DFT results

At the DFT (r2SCAN) level, Ta5Cr4Mn (P4/mmm) shows a worst-axis resistivity scaling figure of merit ρ0 × λ of 20.7 ×10⁻¹⁶ Ω m².
According to DFT (r2SCAN), CaHfZn17 (R3m) has a dNN(Zn–Zn) of 2.49 Å, a distance between the nearest hafnium and zinc atoms of 2.93 Å and a distance between the nearest calcium and zinc atoms of 3.10 Å.
At the hybrid DFT (HSE06) level, trigonal KLaAg2Sb2 (P-3m1) shows a calculated Eg of 0.22 eV.
According to DFT (r2SCAN), EuRh2 (Fd-3m) has a reflectance at 450 nm of 55 %, a reflectance at 550 nm of 66 %, a reflectance at 633 nm of 69 % and a reflectance at 650 nm of 69 %.
According to DFT (r2SCAN), Li3Mg13 (Amm2) has a ⟨V_Bader⟩(Li) of 4.3 Å³ and a ⟨V_Bader⟩(Mg) of 24.5 Å³.
At the DFT (r2SCAN) level, ScHf2Co3 (P4/mmm) shows an ε2 at 3 eV excluding the intraband (Drude) term of 18 and an ε2 at 5 eV excluding the intraband (Drude) term of 12.
At the DFT (r2SCAN) level, orthorhombic Ca5MnN5 (Pbcm) shows a distance between the nearest manganese and nitrogen atoms of 1.76 Å and a distance between the nearest calcium and nitrogen atoms of 2.35 Å.
According to r2SCAN+SOC, monoclinic C6H20N2S6 (P2/c) has a valence-band spin splitting of 0.00 meV, a VB spin-splitting coefficient α of 0.00 eV Å, a conduction-band spin splitting Δc of 0.00 meV and a spin-splitting coefficient αCB of 0.00 eV Å.
At the r2SCAN+rVV10 level, rhombohedral BiNi2Te2 (R-3m) shows an avg. Bader charge (Bi) of 0.28 e, an avg. Bader charge (Ni) of -0.08 e and an avg. Bader charge (Te) of -0.06 e.
According to DFT (r2SCAN), orthorhombic Pb2IF3 (Cmcm) has a Pb 6s orbital occupancy per atom of 1.9, a VBM-referenced center of mass of the occupied Pb 6s partial DOS of -5.74 eV, a Pb 6p orbital occupancy per atom of 0.9, a VBM-referenced center of mass of the occupied Pb 6p partial DOS of -3.41 eV, an I 5p orbital occupancy per atom of 5.4 and a VBM-referenced center of mass of the occupied I 5p partial DOS of -0.57 eV.
At the DFT (r2SCAN) level, orthorhombic LaCu3Al2 (Cmmm) (remark: metallic, and in good metals electrons carry most of the heat) shows an electron thermal conductivity ke at 300 K (WF law) of 46 W/mK, a K/G of 1.85, a longitudinal speed of sound of 5.28 km s⁻¹, a sound velocity vT (shear mode) of 2.96 km s⁻¹, an average sound velocity of 3.29 km s⁻¹, a Debye temperature TD of 382 K and a minimum lattice thermal conductivity of 0.95 W/mK.
In the lab, C5H5CuN4 (Pca21) shows a volume of 10.84 Å³/atom (298 K, diffraction). At the r2SCAN+rVV10 level, C5H5CuN4 (Pca21) shows an atomic volume of 10.1 Å³/atom.
At the DFT (r2SCAN) level, Ba2CaPbF8 (I4/mmm) shows an energy spacing of the two uppermost valence bands of 1.19 eV.
At the r2SCAN+rVV10 level, tetragonal Rb5PdPoO2 (P4/mmm) shows a ΔHf of -1.06 eV per atom.
According to DFT (r2SCAN), monoclinic Y6GeSe2S3 (C2/m) has a color coordinate L* of 54, a CIELAB a* of -3, a colour coordinate b* of -4 and a chroma (C*ab) of 5.
According to DFT (r2SCAN), Sc2(SO3)3 (P63/m) has an atomic volume of 15.3 Å³/atom.
According to DFT (r2SCAN), K3InC12O12F18 (P-3) has a CBM effective mass of 38.00 m_0.
According to DFT (r2SCAN), Cu2AsSeS2 (Cmc21) has a N(EF) of 0.56 per eV per atom.
At the r2SCAN+rVV10 level, trigonal Y3Sb2As (P-3m1) shows an atomic volume of 27.8 Å³/atom.
At the r2SCAN+SOC level, triclinic SrBi6V4O20 (P-1) shows a bandgap (r2SCAN, SOC included) of 2.98 eV.
At the DFT (r2SCAN) level, monoclinic Pd8AuBi2 (C2/m) shows an electronic density of states N(EF) with SO coupling of 0.43 per eV per atom.
At the DFT (r2SCAN) level, La2In3 (Fdd2) shows a dNN(In–In) of 3.02 Å and a distance between the nearest lanthanum and indium atoms of 3.34 Å.
According to r2SCAN+U, tetragonal CsW2O6 (I4_1/amd) has a distance between the nearest tungsten and oxygen atoms of 1.93 Å and a distance between the nearest cesium and oxygen atoms of 3.25 Å.
At the DFT (r2SCAN) level, orthorhombic BaRh3GeB (Cmcm) shows a magnitude of the Ge quadrupole coupling constant of 49.0 MHz, a position of the highest-frequency peak in the germanium NQR spectrum of 8.16 MHz, a Vzz at the B nucleus of 0.34 ×10²¹ V/m², a ηQ(B) of 0.00, a magnitude of the B quadrupole coupling constant of 0.330 MHz and a position of the highest-frequency peak in the boron NQR spectrum of 0.165 MHz.
According to DFT (r2SCAN), orthorhombic LuRuGe (Pnma) has a volume-specific absorption cross-section σ_abs/V of a small sphere in H₂O (400–700 nm) of 15 μm²/μm³ and a volume-specific absorption cross-section σ_abs/V of a small sphere in H₂O (700–1350 nm) of 5.5 μm²/μm³.
According to r2SCAN+rVV10, Na3BiO(OH)4·2H2O (P-1) has an electron effective mass along an axis tilted 17 degrees from [1−10] of 1.2 m_0, a me* (21° from [001]) of 2.0 m_0 and a me* at 25° from the (010) plane normal of 3.2 m_0.
At the DFT (r2SCAN) level, rhombohedral Li6BiP (R-3m) shows a hole eff. mass (ab plane) of 0.24 m_0 and an effective mass of holes in the c direction of 1.9 m_0.
At the DFT (r2SCAN) level, cubic LiCaIrH6 (F-43m) shows an atomic volume of 9.5 Å³/atom.
According to DFT (r2SCAN), monoclinic TlLa2IO8 (C2/m) has a formation energy relative to the convex hull of 69 meV/atom, a cohesive energy (E_coh) of 4.71 eV per atom, a ρ of 6.71 g/cc and a ΔHf (incl. SOC) of -1.871 eV per atom.
At the DFT (r2SCAN) level, ThZn4Ga3 (P4/mmm) shows a N(EF) of 0.20 per eV per atom.
According to DFT (r2SCAN), ScZn2Al (Cmcm) has an ε2 at 3 eV excluding the intraband (Drude) term of 12 and an ε2 at 5 eV excluding the intraband (Drude) term of 11.
According to DFT (r2SCAN), ZrIrSn (P-62c) has a Zr 4d PDOS at EF (states/eV/Zr atom) of 0.59, an Ir 5d PDOS at EF (states/eV/Ir atom) of 0.31, a Sn 5s PDOS at EF (states/eV/Sn atom) of 0.016 and a Sn 5p PDOS at EF (states/eV/Sn atom) of 0.20.